DFT results

hybrid DFT (HSE06) run on Sc6BiO12 (R-3), neutral O vacancy (4-fold site), 38-atom cell, from the pure elements (remark: doubtful: it includes the strain energy of another functional's geometry) finished: formation energy E_f = -2.3 eV
HSEsol run on ZnO (zinc(II) oxide) (#62) finished: calculated bandgap energy = 2.4 eV [lab value: ZnO (hexagonal): band gap 3.2 eV (300 K, direct)]
DFT (r2SCAN) run on Mg3La4Co2 (P2/m) finished: density of states within about 0.4 eV of the Fermi energy = 0.874 states/eV per atom
HISS+SOC run on WMoS2Se2 (#10), nanosheet, 2 layers finished: calculated direct gap Eg,dir = 1.988 eV [lab value: WMoS2Se2 (alloy, P63/mmc): optical gap 1.74 eV (nanostructure, UV-Vis absorbance)]
rVV10 run on PtPdTe3Se, nanosheet (remark: doubtful) finished: E_vac − EF = 5.4 eV
vdW-DF2 run on ZrTiMoCu (F-43m), Ta substituting for Ti, 1 in 8 finished: substitution energy E_sub = 0.3 eV
rev-vdW-DF2 run on WAs2 (tungsten diarsenide) (#12), platinum dopant on a tungsten site (PtW), 16.7% Pt finished: density of states within about 0.4 eV of the Fermi energy = 0.427 states/eV per atom
HISS run on YPd2Sn (P63/mmc), (10-10) surface, 7.8 Å film (remark: doubtful: it includes the strain energy of another functional's geometry) finished: specific surface energy = 1.5 J/m2
PET-OMat-S (machine-learned potential) run on Au6Ag2Zn3 (#12) finished: atomic volume = 17 Å³ per atom
DFT-PBEsol run on CsZnInP2 (#12) finished: mh* (harmonic average over directions) = 0.672 m_e
rMS-RPBEl run on ScHfN (#156) finished: density of states within about 0.2 eV of the Fermi energy = 0.690 states/eV per atom, mean Fermi velocity ⟨vF⟩ = 2.832 10⁵ m/s
RS-DDH run on ordered Ba0.75Ca0.25F2 (#139), neutral fluorine vacancy (VF), 24-atom cell finished: calculated largest Eg near the Fermi energy = 7.058 eV, calculated E_LUMO − E_HOMO = 2.738 eV, net magnetic moment of the simulation cell (spin only) = 1 μ_B, maximum atom-resolved spin moment = 0.034 μ_B
rVV10 run on InGa3TeSe3 (#156), iodine dopant on a tellurium site (ITe), 1 in 4 (remark: doubtful) finished: substitution energy E_sub = 0.0 eV
DFT (r2SCAN) run on MgCdZnO3 (#10), neutral oxygen vacancy (VO) (next to 2 Cd and 4 Mg), 24-atom cell, from the pure elements finished: formation energy E_f = 4.5 eV
hybrid DFT (HSE06) run on Nb5VW4 (#123), (101) surface plane, 6.3 Å film finished: calculated bandgap energy = 0.0 eV
DFT (r2SCAN) run on MgZn3SSe3 (P3m1), (11-20) surface, 7.9 Å film finished: specific surface energy = 0.4 J/m2
DFT (LDA) run on Ba2HfS4 (#11), neutral hafnium-on-barium antisite (HfBa) (6-fold site), 28-atom cell (remark: doubtful: the moment doesn't fit the electron count, so bands are partly filled on this k-mesh) finished: net magnetic moment of the simulation cell (spin only) = 1.296 μ_B, maximum atom-resolved spin moment = 0.414 μ_B
TPSS run on Pt4Ag2SeS5 (#8) (remark: doubtful: the gap is so narrow that the bands may be inverted) finished: electron band mass = 0.22 m_e
DFT-PBEsol run on FeAuSb4 (#10), (110) surface plane, 6.3 Å film finished: calculated bandgap energy = 0.0 eV
r2SCAN+SOC run on Ba2Cd (I4/mmm), (110) surface, 17.8 Å film finished: specific surface energy = 0.4 J/m2
DFT-PBEsol run on HfV6Sn6 (#191), (10-11) surface plane, 12.4 Å film finished: density of states within about 0.2 eV of the Fermi energy = 0.717 states/eV per atom
r2SCAN+SOC run on Zr6InC (#148), (11-20) surface plane, 8.5 Å film finished: calculated bandgap energy = 0.0 eV
DFT-PBEsol run on Rb2AgCuBr4Cl2 (#139), oxygen dopant on a chlorine site (OCl), 1 in 8 finished: lattice parameter a = 7.328 Å, unit-cell edge length c = 10.05 Å, average nearest-neighbor distance at the 2-coordinate dopant site = 1.908 Å, change in average atomic volume = -1.149 %
r2SCANh run on KFeCr2O8 (#12), neutral chromium vacancy (VCr), 36-atom cell (remark: not the ground state) finished: calculated largest Eg near the Fermi energy = 1.964 eV, calculated E_LUMO − E_HOMO = 1.964 eV, net magnetic moment of the simulation cell (spin only) = 15 μ_B, maximum atom-resolved spin moment = 4.093 μ_B
r2SCAN+D3(BJ)-ATM run on VNbO4 (#88), (001) surface plane, 5.1 Å film (remark: doubtful: the cells may differ in a second way, such as a distortion that only some of them made, so their differences needn't come from the stated change) finished: specific surface energy = 0.8 J/m2
r2SCAN+rVV10 run on Y2Rh3Cu (#166), neutral rhodium vacancy (VRh), 24-atom cell, from the pure elements finished: formation energy E_f = 2.4 eV
DFT-PBEsol run on MgAcReO6 (P312) finished: elastic Debye temperature θD = 346.4 K
r2SCAN+SOC run on Ba3Nb2S7 (#139) finished: density of states within about 0.4 eV of the Fermi energy = 0.262 states/eV per atom
DFT (r2SCAN) run on Cu2GaAlSe4 (#121), bromine dopant on a selenium site (BrSe), 1 in 16 (remark: doubtful) finished: net magnetic moment of the simulation cell (spin only) = 0.460 μ_B, maximum atom-resolved spin moment = 0.115 μ_B
DFT (r2SCAN) run on Cu3Au-type Pt3Sn, (111) surface plane, 11.6 Å film finished: E_vac − EF = 5.2 eV
M06-2X run on HgZn3Se3Te (#6), sulfur dopant on a selenium site (SSe) (next to 1 Hg and 3 Zn), 8.33% S finished: calculated largest Eg near the Fermi energy = 3.699 eV, calculated E_LUMO − E_HOMO = 3.699 eV
DFT (r2SCAN) run on LiNbO3 (LN) (#6) finished: calculated largest Eg near the Fermi energy = 2.386 eV, calculated E_LUMO − E_HOMO = 2.386 eV [lab value: LiNbO3 (R3c): optical gap 3.8 eV (optical absorption)]